First-principles data

Calculations on monoclinic C₂₂H₁₄N₂ (space group P2₁/c, #14) (P = 4 GPa) with r2SCAN+rVV10 yield a conduction-band effective mass of 1.17 m₀.
Calculations on tetragonal Cs1 Se1 Tl1 (space group P4/nmm, #129) with HSE06 hybrid DFT (remark: doubtful) yield a conduction-band effective mass of 0.46 m₀.
With DFT (PBEsol), we obtain for tetragonal Fe1 In3 Ir4 (space group P4/mmm, #123) (+1.2% (001) biaxial strain) a strain along the (001) plane normal of -1.714 %.
Calculations on tetragonal Ir4 Mg3 Si1 (space group I4/mmm, #139) (with the lattice vectors of Ir₄Zn₃Si) with HSE06 hybrid DFT yield a calculated band-gap energy of 0.00 eV.
With HSE06 hybrid DFT, we obtain for tetragonal Ag1 Al1 Co2 (space group P4/mmm, #123) (remark: doubtful: it relaxed to a cell whose proportions differ from the given one's by over 8%; without LO-TO splitting) a highest phonon wavenumber at q = 0 (without LO–TO splitting) of 285 1/cm.
Calculations on a two-dimensional crystal of B2 N1 Sb1 with DFT-LDA yield a wavenumber of the lowest-lying optical phonon at the Brillouin zone centre (negative if imaginary) of 120.3 1/cm.
With r2SCAN meta-GGA, we obtain for tetragonal Ag2 Cd1 Se4 Si1 (space group I4̄2m, #121) an elastic Debye temperature θ_D of 186.0 K.
Calculations on hexagonal Co2 Hf3 Li3 (space group P6̄2m, #189) with SevenNet-0 (machine-learned potential) (remark: doubtful: it relaxed to a cell whose proportions differ from the given one's by over 8%) yield an elastic stiffness c44 of 23.70 GPa, a polycrystalline Poisson's ratio ν (Hill average) of 0.401, an aggregate compressional wave velocity V_P of 3.596 km/s, an aggregate shear-wave velocity V_S of 1.460 km/s and an elastic Debye temperature θ_D of 191.8 K.
Calculations on cubic Cu1 Fe5 Se8 (space group F4̄3m, #216) with MVS (remark: doubtful: the run may have ended in a false, metastable or unconverged electronic or spin state) yield a net magnetic moment μ of 0.88 μ_B/atom.
Calculations on tetragonal Al1 Ir4 Ta3 (space group P4/mmm, #123) with N12-SX yield an electronic DOS in a window of about ±0.2 eV centered on the Fermi energy of 0.445 states/eV per atom.
Calculations on hexagonal Al1 Ru3 Sn1 Y1 (space group P6₃/mmc, #194) ((0001) in-plane biaxial strain of +3.6%, no out-of-plane cell relaxation) with DFT (PBEsol) yield an electronic DOS in a window of about ±0.4 eV centered on the Fermi energy of 1.183 states/eV per atom, a total energy per atom referenced to zero strain of 44.45 meV atom⁻¹ and an average in-plane stress (tensile positive) of 10.22 GPa.
Calculations on tetragonal O6 Pb1 Sn2 Sr1 (space group I4̄2m, #121) with LAK yield a volume per atom of 13.6 Å³/atom.
As measured, SnSe (Pnma) has a formation enthalpy of -94.1 kJ/mol (298 K). With DFT-LDA, we obtain for rock-salt tin selenide (input structure: Pmmn, No. 59) (remark: doubtful: it includes the strain energy of another functional's geometry) a formation energy of -0.42 eV per atom.
Calculations on rhombohedral Cd1 Cl6 Sn1 (space group R3̄, #148) with HSE06 hybrid DFT yield a calculated minimum direct band gap of 3.342 eV, an arithmetic mean of the Voigt and Reuss shear moduli of 13.56 GPa, an E_VRH of 34.00 GPa, an elastic stiffness c11 of 35.62 GPa, an elastic stiffness c12 of 9.55 GPa and an elastic stiffness c13 of 18.01 GPa.
With r2SCAN meta-GGA, we obtain for InAl6P2As5 (space group Imm2) (on the lattice of GaAl6P2As5) (remark: doubtful) a conduction-band effective mass of 0.37 m₀.
With SevenNet-0 (machine-learned potential), we obtain for orthorhombic Ge2 Hg1 Ni8 Zn5 (space group Cmmm, #65) ((001) in-plane biaxial strain of +2.4%, no out-of-plane cell relaxation) a total energy per atom referenced to zero strain of 13.23 meV atom⁻¹ and an average in-plane stress (tensile positive) of 6.513 GPa.
With PET-MAD-S 1.6 (machine-learned potential), we obtain for ThCr2Si2-type BaCu₂S₂ (uniaxial [110] strain of -0.75%) (remark: without LO-TO splitting) a highest phonon wavenumber at q = 0 (without LO–TO splitting) of 297 1/cm.
With PET-OMAD-S (machine-learned potential), we obtain for orthorhombic Be4 Cd1 S3 Te2 (space group Imm2, #44) a volume per atom of 19.0 Å³/atom.
With HSE06+D3, we obtain for trigonal F2 O6 P2 Ti1 (space group P3̄, #147) (P = 1 GPa) a calculated band-gap energy of 4.58 eV.
With rVV10, we obtain for monoclinic C₂₀H₁₈ (space group C2, #5) (P = 3 GPa) (remark: without LO-TO splitting) a highest phonon wavenumber at q = 0 (without LO–TO splitting) of 3136 1/cm.
Calculations on monoclinic Br1 F1 Sn1 (space group P2₁/m, #11) with DFT-LDA yield a conduction-band effective mass of 0.29 m₀.
With DFT (PBEsol), we obtain for monoclinic La4 P1 Se1 Te2 (space group P2/m, #10) a formation energy of -1.75 eV per atom.
Experimentally, Si2N2O (Cmc21) has a refractive index of 1.74 (at 589 nm, least principal value). With HSE06+BSE, we obtain for Si2N2O (space group Cmc21) a ground-state direct-exciton binding energy of 0.516 eV and a n_BSE(589 nm) of 1.860.
With r2SCAN+D3(BJ)-ATM, we obtain for trigonal lithium hexafluorostannate (Li₂SnF₆) (space group P321, #150) a conduction-band effective mass of 0.78 m₀.